Calculated properties

Compound	Space group	Case	observed	Functional	Result
Li2Ba2CeO5	C2/m, No. 12	-	-	DFT-HSE06	calculated Eg (direct) 4.31 eV; volumetric mass density 5.64 g cm⁻³; E_compound − E_competing phases 5 meV atom⁻¹
Fe6Ga2B	P4/mmm, No. 123	-	-	DFT-r2SCAN	largest atomic magnetic moment 2.75 μB; volume magnetization μ0M 1.56 T; absolute spin polarisation at the Fermi level 41 %; energetic preference for ferromagnetism over the lowest-lying alternative ordering 51 meV per magnetic atom
N6S5	C2/c, No. 15	-	-	DFT-HSE06	calculated Eg (direct) 3.24 eV
(0 0 1) Sc2Ni6Ge surface	C2/m, No. 12	without spin polarization	-	DFT-r2SCAN	vacuum work function 4.07 eV
La2Rh2Cd	P4/mbm	(310) surface	-	DFT (LDA)	surface energy 1.10 J m-2
AgCuHgGeTe4	I-4, No. 82	-	-	DFT-r2SCAN	E_f -0.14 eV per atom
L10 MnIr	-	-	volume 13.53 Å³/atom (diffraction)	DFT-r2SCAN	atomic volume 13.6 Å^3/atom
(0 1 0) ThNb2O7 surface	Cmcm, No. 63	-	-	DFT-r2SCAN	surface energy 0.81 J m-2
Na4MnO4	P-1, No. 2	-	-	DFT-r2SCAN	E_f -1.78 eV per atom
(1 0 2) chalcopyrite AgAlS2 surface	I-42d, No. 122	-	-	r2SCAN+rVV10	surface energy 0.75 J m-2
CaIrZn3	Pnma	-	-	DFT-r2SCAN	net spin moment 0.00 μB per atom
SrZn2P2	P-3m1, No. 164	-	-	DFT-HSE06	E_f -0.81 eV per atom
MnCoB	Fmmm	(111) surface	-	DFT-r2SCAN	surface energy 2.27 J m-2
KCu2NbS4	Ama2	-	-	DFT-r2SCAN	shear modulus 11 GPa; Young's modulus (Y) 28 GPa
MnCuAs	Pnma, No. 62	-	ordered moment 4.3 μB (for Mn, give or take 0.2, at 6 K, by neutron diffraction, on a single crystal of Cu₀.₉₈Mn₀.₉₆As)	DFT-r2SCAN	largest atomic magnetic moment 4.03 μB; volume magnetization μ0M 0.00 T; energetic preference for ferromagnetism over the lowest-lying alternative ordering -242 meV per magnetic atom
NdIr3B2	P6/mmm, No. 191	-	-	DFT-r2SCAN	shear modulus 104 GPa; Young's modulus (Y) 273 GPa
BaSb2O6	P-31m	-	-	r2SCAN+rVV10	calculated band gap 3.79 eV
CrSiF6	P-1, No. 2	-	-	r2SCAN+U	shear modulus 25 GPa; Young's modulus (Y) 58 GPa
Ta4Co3	P6/mmm	-	-	r2SCAN+rVV10	net spin moment 0.00 μB per atom
(0001) Y2Fe3Al surface	R-3m, No. 166	-	-	DFT-r2SCAN	r²SCAN adsorption energy of F -2.357 eV
Cu12SbO4(PO4)3	P3m1, No. 156	-	-	r2SCANh	volumetric mass density 5.42 g cm⁻³; E_compound − E_competing phases 160 meV atom⁻¹
Ge2SiSe6	Ibam, No. 72	-	-	r2SCAN+rVV10	atomic volume 27.2 Å^3/atom
Sc6MoO12	R-3, No. 148	-	-	an optimally tuned hybrid with spin-orbit coupling	calculated band gap 4.33 eV
Sb3AsS6	Pmc21, No. 26	Pd_Sb center	-	the study of a defect (r2SCAN+rVV10, against HSE06's band edges)	E_form (mid-gap Fermi level, growth conditions favoring the defect) 1.02 eV